Formula; Symmetry; System; Theory; Remark; Result; expt.
BaMnP2Se8; P-3, no. 147; Si-on-P substitution (SiP), site fraction 1/6; r2SCAN+rVV10; doubtful: the moment doesn't fit the electron count, so bands are partly filled on this k-mesh; "net spin moment of the cell 8.258 μB; largest spin moment on one atom 3.395 μB"; -
CuGe3As4; Pmn2_1, no. 31; (110) slab, 10.4 Å slab; DFT-LDA; -; electron affinity 4.61 eV; -
TiCl2; Fmm2; -; HSE06+D3; -; computed band gap 1.30 eV; -
α-tin monoselenide; -; atomically thin sheet, number of layers: 3; HSE; -; computed band gap 1.28 eV; SnSe (alpha phase, Pnma): band gap 1.4 eV (few layers, film, 6 layers, 4.2 K, scanning tunneling spectroscopy)
MgCdSSe; P3m1; (11-20) surface, 6.3 Å film; DFT-LDA; -; electron affinity 4.13 eV; -
CoNi4Cu; P4/mmm, no. 123; (101) slab, 9.6 Å slab; EAM (force field); -; surface energy 2.00 J/m²; -
Au2Zn2Al; P2/c; Si substituting for Al, 1 in 6; HISS; -; density of states within about 0.4 eV of the Fermi level 0.237 states/eV per atom; -
Ti8Mo4Ni3Rh; Pm-3m, no. 221; -; PET-OMat-S (machine-learned potential); -; "shear modulus (Hill average) 70.41 GPa; Young's modulus (Hill average) 185.6 GPa; highest zone-centre vibration of the computed cell 323.4 cm⁻¹; energy of mixing from Ti2MoNi and Ti2MoRh in the Fm-3m structure 2.784 meV/atom; Poisson's ratio (Hill average) 0.318; longitudinal speed of sound in a polycrystal 5.981 km/s"; -
Ag8In2Sn; P-1, no. 2; neutral Sn on the In site (SnIn), vs. pure elements, 33 atoms/cell; PET-OMat-S (machine-learned potential); -; formation energy 0.14 eV; -
TaNiGa; I4mm, no. 107; -; DFT-LDA; doubtful: it includes the strain energy of another functional's geometry; formation energy -0.32 eV per atom; -
SnTe; Pnma; Pb substituting for Sn, 1 in 16; HSE; -; "computed widest gap near the Fermi level 0.522 eV; computed gap between filled and empty levels 0.522 eV"; undoped SnTe (Fm-3m): band gap 0.3 eV (0 K)
NbWSnS6; -; P-on-S substitution (PS) (next to 2 Nb and 1 W) in a sheet, site fraction 1/30; r²SCAN; -; density of states within about 0.4 eV of the Fermi level 0.274 states/eV per atom; -
In6Sn; R-3; Al substituting for Sn, 1 in 5; GGA-PBEsol; -; "lattice constant a 14.00 Å; lattice constant c 3.184 Å; mean distance from the doped site to its 8 nearest neighbours 3.020 Å; change in volume per atom -1.069 %"; -
Ti5Sn; Cmmm, no. 65; (100) slab, 6.0 Å slab; GGA-PBEsol; -; work function 3.99 eV; -
Sc2TiVO6; R3, no. 146; Hf-on-Sc substitution (Hf(Sc)) (site 2 of 2), 12.5% Hf-doped; LDA+U; not the ground state; "net spin moment of the cell 13 μB; largest spin moment on one atom 2.425 μB"; -
Ba2CaMg3; P4/mmm, no. 123; -; r²SCAN; -; density of states within about 0.4 eV of the Fermi level 0.905 states/eV per atom; -
Zn3Hg3Se4Te2; Cm, no. 8; -; Stillinger-Weber (force field); -; "shear modulus (Hill average) 23.17 GPa; Young's modulus (Hill average) 61.44 GPa; highest zone-centre vibration of the computed cell 306.5 cm⁻¹; energy of mixing from Hg3Se2Te and Zn3Se2Te in the P31m structure 13.38 meV/atom; Poisson's ratio (Hill average) 0.326; longitudinal speed of sound in a polycrystal 3.584 km/s"; -
ordered Cd0.25Zn0.5Hg0.25S0.75Se0.25; P1, no. 1; -; PBEsol+D3; doubtful: it includes the strain energy of another functional's geometry; formation energy -0.61 eV per atom; -
Hf2Al2Si2C5; R3m, no. 160; Cd-on-Al substitution (CdAl) (3-fold site), site fraction 1/8; HSE; -; substitution energy 4.11 eV; -
YbLuO2Cl2; P2/m, no. 10; -; rev-vdW-DF2; -; "mean distance from Yb to its 4 nearest neighbours 2.214 Å; mean distance from Lu to its 4 nearest neighbours 2.222 Å"; -
Mg2Rh5GaB2; P4/mbm, no. 127; Pb-on-Ga substitution (PbGa), site fraction 1/4; rev-vdW-DF2; -; density of states within about 0.4 eV of the Fermi level 0.274 states/eV per atom; -
IrSnS4; C2/m, no. 12; -; rVV10; -; formation energy -0.46 eV per atom; -
PtAgCu5Al; R3m, no. 160; (11-20) slab, 10.4 Å slab; HSE; -; density of states within about 0.2 eV of the Fermi level 0.258 states/eV per atom; -
Ba2Zn4Ga3Ge; C222, no. 21; neutral Ge on the Ga site (GeGa) (5-fold site), vs. pure elements, 30 atoms/cell; PET-MAD-S 1.6 (machine-learned potential); -; formation energy -0.26 eV; -
ordered Ta0.5Nb0.5W; Fm-3m, no. 225; -; PET-OMAD-S (machine-learned potential); -; lowest optical phonon at the zone centre (negative if imaginary) 134.7 cm⁻¹; -
VPO5 (vanadium oxyphosphate); P4/nmm, no. 129; -; r2SCAN+D3(BJ); -; hole mass (harmonic mean over directions) 1.886 m_e; -
ScZrTe; P4/nmm, no. 129; (001) slab, 7.9 Å slab; mBEEF; -; density of states within about 0.2 eV of the Fermi level 1.465 states/eV per atom; -
Au7Zn; Fm-3m, no. 225; Al-on-Zn substitution (AlZn), site fraction 1/4; r²SCAN; -; density of states within about 0.4 eV of the Fermi level 0.296 states/eV per atom; -
BiBO3 (bismuth orthoborate); P2_1/c, no. 14; Sb-on-Bi substitution (SbBi), site fraction 1/8; r2SCAN+D3(BJ)-ATM; -; substitution energy 0.23 eV; -
CoPt3Ni3; Imm2, no. 44; (010) slab, 9.0 Å slab; r²SCAN; -; work function 5.05 eV; -
ordered Na0.5Li0.5BaH3; P4/mmm, no. 123; -; HSE; -; "computed widest gap near the Fermi level 3.135 eV; computed gap between filled and empty levels 3.135 eV"; -
ordered LiAlSe1.5S0.5; C2, no. 5; -; HSE; -; volume 22.2 Å³ per atom; -